Simulation summary

Crystal  Space group  Case  Theory  V/N [Å3/atom]  measured
Zr3S4  R3m  spin polarization neglected  DFT (r2SCAN)  20  -
TaSi2P4  R3m  -  r²SCAN+rVV10  19  -
Mg2RhSi2  C2/m  -  DFT (r2SCAN)  17  -
Li3InP2  P42/nmc  -  hybrid DFT (HSE06)  18  -
RaSiO3  P-1  -  DFT (r2SCAN)  17  -
KSr2Ta3O9  P-3m1  -  DFT (r2SCAN)  13  -
InGaS2  R3m  -  DFT (r2SCAN)  25  -
BaCu2GeTe4  P3121  -  r²SCAN+rVV10  30  -
K3Ba4AgHf4Ta4O24  P-43m  -  DFT (r2SCAN)  14  -
Li2InAlSi2  I-42d  -  r²SCAN+rVV10  18  -
BeGeP2  I-42d  -  r²SCAN+rVV10  17  -
Sc2TeO6  P42/mnm  -  DFT (r2SCAN)  12  -
AlSiCN  P3m1  -  DFT (r2SCAN)  10  -
Sb(BO3)(TeO3)  P31c  -  r²SCAN+rVV10  12  -
NaBiTeSe  F-43m  -  r²SCAN+rVV10  29  -
LuRuSi3  I4mm  -  DFT (r2SCAN)  16  -
HfTi2Nb3  Cmmm  -  DFT (PBEsol)  18  -
Rb3Mo2N5  R-3c  -  hybrid DFT (HSE06)  22  -
Ge2Si  P43212  -  r²SCANh  20  -
BaUO4  Pbcm  -  r²SCAN+U  16  -
Ag2S3  Fdd2  -  r²SCAN+rVV10  22  -
KSrBiTeO6  P21  -  DFT (r2SCAN)  15  -
ZnS2  Pa-3  -  hybrid DFT (HSE06)  18  -
Na2MgNbS2F3  P-6m2  -  DFT (r2SCAN)  15  -
chalcopyrite MgGeAs2  -  -  r²SCAN+rVV10  24  -
Sr2AlGeO6  Fm-3m  -  DFT (PBEsol)  11  -
Mo6OsGe  Pm-3  -  DFT (r2SCAN)  15  -
MoRuP  Pnma  -  DFT (r2SCAN)  13  -
Mn2Ni8Ga3Al2Si  R3m  -  DFT (r2SCAN)  12  -
Th3Ni4Ge4  Immm  -  DFT (r2SCAN)  19  -
Ba3CaCe4P8  R-3m  -  DFT (r2SCAN)  28  -
BiNbO4  C2/c  -  DFT (r2SCAN)  13  BiNbO4 (P-1): volume 13.55 Å³/atom (diffraction)